Simulation summary

| Compound | Symmetry | System | Method | Remark | Maximum zone-center phonon frequency (no LO-TO splitting) [1/cm] | experimental value |
|---|---|---|---|---|---|---|
| hexagonal La2O3 | No. 164 | +1% uniaxial strain parallel to [0001] | PBE | without LO-TO splitting | 424 | unstrained La2O3 (P-3m1): highest zone-centre phonon = 408 cm⁻¹ (single crystal, Raman spectroscopy) |
| B2 MgSc | No. 221 | +1% uniaxial strain parallel to [110] | r2SCAN | without LO-TO splitting | 271 | - |
| cubic NaGe3 | No. 221 | - | PET-OMAD-S (machine-learned potential) | without LO-TO splitting | 235 | - |
| cubic PtNiAuZn | No. 216 | - | PET-OMat-S (machine-learned potential) | without LO-TO splitting | 179 | - |